DFT results

ordered Sn$_{0.5}$Si$_{0.5}$O$_{2}$ (Pmmm, orthorhombic) by DFT (r2SCAN) => formation energy from the elements -2.15 eV per atom
uranium tetraaluminide (Imma, orthorhombic) by SevenNet-l3i5 (machine-learned potential) (remark: not the ground state) => formation energy from the elements -0.12 eV per atom [experiment: formation enthalpy -130.5 kJ/mol (powder, 293 K, acid solution calorimetry)]
SrAg2S2 (P-3m1) by DFT (r2SCAN) => formation energy from the elements -1.08 eV per atom
La3Pt2NiZnSn2 (Amm2) by r2SCAN+rVV10 => formation energy from the elements -0.93 eV per atom
Au$_{2}$Cs$_{4}$AsP (Amm2, orthorhombic) by DFT-PBEsol => formation energy from the elements -0.48 eV per atom
Al$_{5}$Zn$_{2}$Ba (Immm, orthorhombic) by r2SCAN+SOC => formation energy from the elements -0.18 eV per atom
Ga$_{3}$NAsSb (Imm2, orthorhombic) by DFT (r2SCAN) => formation energy from the elements -0.06 eV per atom
InK$_{4}$Br$_{5}$ (I4/m, tetragonal) by r2SCAN+D4 => formation energy from the elements -1.86 eV per atom